DFT results

r²SCAN+rVV10 run on SbPO4 (space group P21/m) (remark: without LO-TO splitting) finished: highest zone-center phonon frequency = 1106 cm-1; vs lab value: highest zone-centre phonon 1053 cm⁻¹ (monoclinic layered, powder, 300 K, Raman scattering)
r²SCAN run on orthorhombic BaAg2GeS4 (space group I222) finished: mean on site force constant (Ag) = 53 N/m, mean on site force constant (Ba) = 57 N/m, mean on site force constant (Ge) = 257 N/m, mean on site force constant (S) = 121 N/m
r²SCAN+U run on LaFe3(BO3)4 (space group R32) finished: mean on site force constant (La) = 190 N/m, mean on site force constant (Fe) = 248 N/m, mean on site force constant (B) = 599 N/m, mean on site force constant (O) = 325 N/m
r²SCAN+rVV10 run on hexagonal ordered BaAgSb0.5P0.5 (space group P-6m2), absolute temperature 600 K (remark: These force constants put the top of the spectrum at 240 cm⁻¹, where frozen waves give 228, so the fit is doubtful) finished: cubic forces at classical thermal displacements percent of harmonic = 30, four phonon percent of heat carrying phonons scattering = 21, tunnelling percent of conductivity = 10
r²SCAN with spin–orbit coupling run on tetragonal Pt5InAs (space group P4/mmm), hole-type charge carriers (remark: The undoped crystal's own electrons and holes change the coefficient by 10 μV/K or more up to 10²⁰ per cm³ at 300 K, up to 10²¹ at 600 K and up to 10²¹ at 900 K, and the second set's often at heavier doping and lower temperature too. Those values, of which some even have their sign reversed, hang on the overlap, and on giving electrons and holes the same relaxation time. r2SCAN can close a real gap. HSE06 gives these bands no gap) finished: Seebeck coefficient at 600 K (doping 1e+18 per cm³) = -5 μV/K, Seebeck coefficient at 600 K (doping 1e+19 per cm³) = -5 μV/K, Seebeck coefficient at 600 K (doping 1e+20 per cm³) = -4 μV/K, Seebeck coefficient at 600 K (doping 1e+21 per cm³) = 6 μV/K
r²SCAN run on monoclinic CuMg(SO4)2 (space group P2_1/c), absolute temperature 300 K finished: cubic forces at classical thermal displacements percent of harmonic = 13, four phonon percent of heat carrying phonons scattering = 16, tunnelling percent of conductivity = 9
r²SCAN run on SrLa2Ta2N6 (space group I4/mmm) finished: hole Frohlich coupling = 1.58, hole polaron binding = 96 meV, hole polaron mass = 1.4 m_e, mean longitudinal polar phonon = 63 meV
r²SCAN+U run on rhombohedral Mg2TaMoO6 (space group R3), absolute temperature 600 K finished: cubic forces at classical thermal displacements percent of harmonic = 21, four phonon percent of heat carrying phonons scattering = 10, tunnelling percent of conductivity = 14
HSE06 with spin–orbit coupling run on BaSn2F6 (space group C2/c), electrons finished: highest power factor over relaxation time (300 K) = 18 ×10¹⁰ W/(m K² s), highest power factor over relaxation time (600 K) = 30 ×10¹⁰ W/(m K² s), highest power factor over relaxation time (900 K) = 36 ×10¹⁰ W/(m K² s)
r²SCAN run on BaZn2(AsO4)2 (space group R-3), at 300 K finished: lattice thermal conductivity within one 100 nm grain (a) = 2.3 W/(m K), lattice thermal conductivity within one 100 nm grain (b) = 2.3 W/(m K), lattice thermal conductivity within one 100 nm grain (c) = 1.1 W/(m K)
r²SCAN+rVV10 run on rhombohedral TlDySe2 (space group R-3m) finished: rms displacement along one axis at 0 K (Tl) = 0.045 Å, rms displacement along one axis at 0 K (Dy) = 0.036 Å, rms displacement along one axis at 0 K (Se) = 0.043 Å
r²SCAN+U run on tetragonal FeSnSbO6 (space group P4_2nm), absolute temperature 600 K finished: frequency below which heat is carried (50%) = 84 cm-1, frequency below which heat is carried (90%) = 214 cm-1